## Cs4BeP2 (R-3m)
HSE06 results
bulk modulus: 15 GPa

## CaPbSn2Te2S2 (Imma)
PBEsol results
remark: doubtful: the cell and its end members may not have kept one structure
enthalpy of mixing ΔH_mix from the Imma end members CaPbSn2Te4 and CaPbSn2S4: 90.84 meV/atom

## wurtzite-stannite Cu2CdSiS4, substitutional selenium on the copper site (Se_Cu), 1 of 8 replaced
HSE06 results
calculated largest gap near EF: 1.715 eV
calculated occupied-unoccupied gap: 0.631 eV
total spin moment ms of the cell: 1 Bohr magnetons
maximum spin magnetic moment on a single atom: 0.306 Bohr magnetons
observed: undoped Cu2CdSiS4 (orthorhombic, Pmn21): band gap = 2.45 eV

## ordered Ca3Ga0.5Al0.5 (I4/mmm)
HSE06 results
calculated bandgap energy: 0.00 eV

## Au4AgZn2Al (R-3m), neutral gold vacancy (V_Au) (8-fold site), 32-atom supercell, referenced to the pure elements
BEEF-vdW results
remark: doubtful: it includes the strain energy of another functional's geometry
formation enthalpy: 0.20 eV

## TiCoPtAl (I-4m2)
r2SCAN+SOC results
remark: doubtful: the average over energy may be far from the value at the Fermi level itself, and can even change the other way
density of states N(E) averaged over approximately EF ± 0.4 eV: 0.515 states/eV per atom

## Pb6S2Se3Te (P-3m1), neutral interstitial sulfur (S_i), supercell of 36 atoms
HSE06 results
calculated largest gap near EF: 0.705 eV
calculated occupied-unoccupied gap: 0.705 eV

## ScAuO3 (Cmmm), neutral interstitial gold (Au_i), 30-atom supercell, referenced to the pure elements
HSE06 results
remark: doubtful: it includes the strain energy of another functional's geometry
formation enthalpy: 4.10 eV

## V2MoAu (P4/mmm), (110)-oriented surface, film thickness 6.6 Å
HISS results
density of states N(E) averaged over approximately EF ± 0.2 eV: 0.660 states/eV per atom

## SrPdAg (Imma)
r2SCAN results
density of states N(E) averaged over approximately EF ± 0.4 eV: 0.323 states/eV per atom
Voigt–Reuss–Hill shear modulus: 26.73 GPa
polycrystalline Young's modulus (Hill): 71.18 GPa
Poisson's ratio from the Hill-averaged bulk and shear moduli: 0.332
longitudinal sound velocity vl (polycrystalline): 3.717 km s⁻¹
polycrystalline shear wave velocity: 1.866 km s⁻¹

## lead monoxide (PbO) (P212121), (100)-oriented surface, film thickness 7.9 Å
HSE06 results
calculated smallest valence-to-conduction band gap at the same k-point: 2.581 eV
observed: bulk PbO (P4/nmm): smallest direct gap = 2.84 eV (300 K, optical absorption)

## Hf3Si, (100)-cut slab, t ≈ 11 Å, outermost Hf atoms replaced with Mn
r2SCAN results
net magnetization: 0.21 μ_B/atom